Computed values

- Fr2NiCl6 (Fm-3m): HSE06 mean atomic volume 32.8 Å³/atom
- LaPd2Zn2 (No. 69): PBEsol mean atomic volume 18.9 Å³/atom
- BaRhCoSn2 (P4/nmm): PET-OMat-S (machine-learned potential) mean atomic volume 23.0 Å³/atom
- Mo6Ta5W (No. 71): r²SCAN mean atomic volume 16.5 Å³/atom
- AlBaIrO6 (No. 149): PBEsol mean atomic volume 14.1 Å³/atom
- Mg2SSe8TeZn8 (No. 5): PET-OMAD-S (machine-learned potential) mean atomic volume 23.3 Å³/atom
- Pd3PtSi4 (No. 6): MACE-MPA-0 (machine-learned potential) mean atomic volume 14.8 Å³/atom
- Bi4Ca4Cl3IO8 (No. 8): MACE-MPA-0 (machine-learned potential) mean atomic volume 21.0 Å³/atom
- Ge6MoVW (No. 42): PBEsol mean atomic volume 14.7 Å³/atom
- MnTaTi4 (No. 12): r²SCAN mean atomic volume 15.9 Å³/atom
- Ge3Sn3Pb2 (C2): r²SCAN mean atomic volume 31.8 Å³/atom
- AsCd2CsRbSb (No. 1): r²SCAN mean atomic volume 33.5 Å³/atom
- K2SSb2Te3 (No. 1): r²SCAN mean atomic volume 38.3 Å³/atom
- Ge3Hf2SiTa4 (No. 38): r²SCAN mean atomic volume 16.9 Å³/atom
- Cd6MgMnS4Se4 (P2/m): PBEsol mean atomic volume 20.4 Å³/atom
- BCGa2Zr8 (No. 89): MACE-MPA-0 (machine-learned potential) mean atomic volume 18.2 Å³/atom
- Pd2Cu (I4/mmm): r²SCAN mean atomic volume 13.8 Å³/atom
- NiPd2Te4 (No. 12): PET-OMat-S (machine-learned potential) mean atomic volume 22.5 Å³/atom
- Ni3Pd2 (No. 6): EAM (force field) mean atomic volume 12.7 Å³/atom
- Mg3O5SrZn (No. 8): PBEsol mean atomic volume 11.2 Å³/atom
- AgCaLaMg (No. 99): r²SCAN mean atomic volume 28.8 Å³/atom
- Al8Ir3Rh3 (No. 6): PBEsol mean atomic volume 14.7 Å³/atom
- LaY3Zn3Ga (R3m): PET-OMat-S (machine-learned potential) mean atomic volume 23.9 Å³/atom
- ZrTaC2 (C2/m): r²SCAN mean atomic volume 12.0 Å³/atom
- CuLaSTe (No. 14): r2SCAN+SOC mean atomic volume 23.8 Å³/atom; vs observed: volume = 23.46 Å³/atom (153 K, diffraction)
- Al2Pd5 (No. 15): PBEsol mean atomic volume 14.3 Å³/atom
- C2Ge2SiSn3 (No. 6): r²SCAN mean atomic volume 21.4 Å³/atom
- CN3Zr4 (No. 123): PET-OMat-S (machine-learned potential) mean atomic volume 12.4 Å³/atom
- CGeSi2 (No. 8): PBEsol mean atomic volume 16.1 Å³/atom
- AuCu8 (No. 139): PET-OMAD-S (machine-learned potential) mean atomic volume 12.0 Å³/atom
- rhombohedral barium bismuth oxide: vdW-DF-C09 mean atomic volume 16.8 Å³/atom; vs observed: volume = 16.52 Å³/atom (diffraction)
- YNi4InAl2 (C2/m): BEEF-vdW mean atomic volume 16.0 Å³/atom